Simulation summary

When VTi3O8 (C2/m, no. 12) is calculated with AM05, the largest spin moment on one atom is 0.817 μB.
When a neutral N vacancy in delta′-Ti2N (I41/amd) (30-atom cell, N-rich) is calculated with DFT (PBEsol), the formation energy is 4.88 eV.
We ran PBE+D3(BJ) on a (0001) slab of stannic oxide (SnO2) (P3_121, no. 152) (10.4-Å-thick slab) and found that its electron affinity is 5.43 eV. As measured, SnO2 (P42/mnm) has an electron affinity of 4.45 eV.
When a (111) slab of elemental iron (Fe) (Fm-3m, no. 225) (11.8-Å-thick slab) is calculated with DFT-LDA (remark: doubtful), the density of states within about 0.2 eV of the Fermi level is 1.885 states/eV per atom.
We ran PBE+D3(BJ) on a neutral Se vacancy (site 5 of 9) in ordered Hf0.8Zr0.2Se1.8Te0.2 (P3m1, no. 156) (45 atoms/cell) and found that its mean outward shift of the defect site's first shell of neighbours is 0.300 Å and its largest shift of a host atom is 0.324 Å.
We ran rev-vdW-DF2 on a nanosheet of CrPCl (P3m1, no. 156) (1 ML) and found that its mean distance to the nearest neighbour is 2.352 Å, its height between the outermost atoms is 2.602 Å and its lattice constant a is 3.471 Å.
We ran DFT (PBEsol) on neutral antisite Ge on the W sublattice in WGeSi (I4mm, no. 107) (relative to the pure elements, supercell of 27 atoms) and found that its formation energy is 3.97 eV.
When a Zr-on-In substitution (site 3 of 3) in ordered In1.5Ga0.5O3 (R3, no. 146) (site fraction 1/12) is calculated with DFT (PBEsol), the substitution energy is -4.28 eV.
We ran DFT (PBEsol) on a Ta-on-Ti substitution in antiperovskite InTi3C (Pm-3m, no. 221) (Ta doping level: 8.33%) and found that its lattice constant a is 4.208 Å, its mean distance from the doped site to its 2 nearest neighbours is 2.155 Å and its change in volume per atom is 0.602 %.
When CoMnS2 (P-3m1, no. 164) is calculated with DFT (PBE), the net magnetic moment is 0.56 μB per atom.
We ran PW91 on a neutral Ti vacancy in NbTiSi4 (F222, no. 22) (relative to the pure elements, supercell of 36 atoms) (remark: doubtful: it includes the strain energy of another functional's geometry) and found that its formation energy is 3.77 eV.
We ran DFT-LDA on Mg3Hg3Se5S (P31m, no. 157) (remark: doubtful: it includes the strain energy of another functional's geometry) and found that its energy of mixing from HgMgS2 and HgMgSe2 in the P3m1 structure is 7.121 meV/atom.
We ran HSE06@PBE on the ordered PbS0.5Se0.5 (110) surface (P4/mmm, no. 123) (9.2-Å-thick slab) and found that its electron affinity is 3.52 eV.
We ran SevenNet-l3i5 (machine-learned potential) on WMo3SeTe7 (Pm) (remark: doubtful: it includes the strain energy of another functional's geometry) and found that its formation energy is -0.23 eV per atom.
When an As-on-Si substitution (site 3 of 6) in Pt4MoTaSi6 (Pm, no. 6) (site fraction 1/12) is calculated with DFT (PBE), the lattice constant a is 5.546 Å, the lattice constant b is 3.581 Å, the lattice constant c is 9.294 Å, the mean distance from the doped site to its 8 nearest neighbours is 2.676 Å and the change in volume per atom is 1.017 %.
When a P-on-Se substitution in ordered AlSe0.5S0.5 (P-6m2, no. 187) (site fraction 1/18) is calculated with DFT-LDA (remark: doubtful: it includes the strain energy of another functional's geometry), the substitution energy is 1.79 eV.
When VMnLiO4 (Cmcm, no. 63) is calculated with PBE+U (remark: not the ground state), the computed widest gap near the Fermi level is 2.123 eV and the computed gap between filled and empty levels is 2.123 eV.
We ran optB88-vdW on SnSi4C3Ge2 (P3m1, no. 156) and found that its density of states within about 0.4 eV of the Fermi level is 0.122 states/eV per atom.
We ran r²SCAN+D3(BJ) on a nanosheet of SnTaS2Se2 (Pm, no. 6) (1 ML) and found that its mean distance to the nearest neighbour is 2.523 Å, its height between the outermost atoms is 2.980 Å, its lattice constant a is 3.624 Å and its lattice constant b is 6.643 Å.
We ran PBE+D3 on a (110) slab of beta-brass (ZnCu) (8.2-Å-thick slab) and found that its density of states within about 0.2 eV of the Fermi level is 0.296 states/eV per atom.
When CrB-type CaSi (Cmcm) is calculated with DFT (PBEsol), the density of states within about 0.4 eV of the Fermi level is 0.424 states/eV per atom.
We ran PBE+D3(BJ) on a nanosheet of HgPbTe2 (R3m, no. 160) (1 ML) and found that its electron affinity is 4.67 eV.
We ran r2SCAN meta-GGA on the MoNaO2 (11-20) surface (R-3m, no. 166) (4.2-Å-thick slab) and found that its work function is 2.22 eV.
We ran PBE+D3(BJ) on 3R-MoSSe and found that its computed widest gap near the Fermi level is 0.672 eV and its computed gap between filled and empty levels is 0.672 eV. In experiments on MoSSe (P3m1), the band gap is 1.96 eV (film, 1 layer, 13 K, scanning tunnelling spectroscopy).
When the (010) surface of CoNiSi2 (Pmc21) (5.8 Å film) is calculated with DFT-LDA, the work function is 4.61 eV.
We ran revPBE on cubic trilithium bismuthide and found that its computed widest gap near the Fermi level is 0.352 eV and its computed gap between filled and empty levels is 0.352 eV. Measurements on it find a band gap of 0.7 eV (thermal gap).
When a neutral B vacancy (site 3 of 4) in B12AsP (R3m) (56-atom cell, from the pure elements) is calculated with MACE-MPA-0 (machine-learned potential), the formation energy is 2.53 eV.
We ran DFT (PBEsol) on a neutral Sb vacancy (next to 2 Cd, 6 Na and 1 Sr) in CdSrNa2Sb2 (Pmc2_1, no. 26) (relative to the pure elements, supercell of 24 atoms) and found that its formation energy is 1.93 eV.
We ran MEAM (force field) on the hcp metallic lead (10-10) surface (9.0-Å-thick slab) (remark: doubtful) and found that its surface energy is 0.33 J/m². In the lab, Pb (Fm-3m) shows a mean surface energy of 0.61 J/m².
We ran r2SCAN meta-GGA on a nanosheet of ordered CrI2.5Cl0.5 and found that its largest spin moment on one atom is 2.936 μB.
When the alpha-trilithium nitride (10-10) surface (12.5-Å-thick slab) is calculated with DFT (PBEsol), the surface energy is 0.57 J/m².
When a neutral N vacancy in Ti4C3N (Pm-3m, no. 221) (32 atoms/cell) is calculated with DFT (PBEsol), the mean outward shift of the defect site's first shell of neighbours is 0.098 Å and the largest shift of a host atom is 0.098 Å.